BCBF [#8] | r2SCAN | elastic constant (C11) 124 GPa | elastic constant (C12) 55.1 GPa | elastic constant (C13) 49.3 GPa | elastic constant (C22) 155 GPa | elastic constant (C23) 45.6 GPa | elastic constant (C33) 128 GPa
Zr6CuTe2 [#189] | r2SCAN | plasma energy 2.2 eV | root mean square Fermi speed 0.26 ×10⁶ m/s | coupling weighted logarithmic mean phonon energy 18 meV | coupling weighted root mean square phonon energy 20 meV | lambda times mean square phonon energy 110 meV² | phonon energy below which half of lambda lies 19 meV
Heusler Co2TiAl [Fm-3m] | r2SCAN | strongest Raman line 240 cm-1
Rb2CuVS4 [#70] | r²SCAN+rVV10 | energy above hull 0.0 meV/atom | cohesive energy 4.09 eV/atom | density 3.32 g/cm³
CaLu2O4 [#62] | r2SCAN | volume 13.1 Å³/atom [expt.: volume 13.29 Å³/atom (diffraction)]
Ba3Nb6Si4O26 [P-62m], electrons | HSE06 with spin–orbit coupling | Seebeck coefficient at 600 K (doping 1e+18 per cm³) -674 μV/K | Seebeck coefficient at 600 K (doping 1e+19 per cm³) -475 μV/K | Seebeck coefficient at 600 K (doping 1e+20 per cm³) -276 μV/K | Seebeck coefficient at 600 K (doping 1e+21 per cm³) -74 μV/K
KNa2P3O9 [P-1], at 300 K | r2SCAN | frequency below which heat is carried (50%) 45 cm-1 | frequency below which heat is carried (90%) 130 cm-1
Ti4P3 [#220] | r2SCAN | mean phonon frequency (Ti) 216 cm-1 | mean phonon frequency (P) 309 cm-1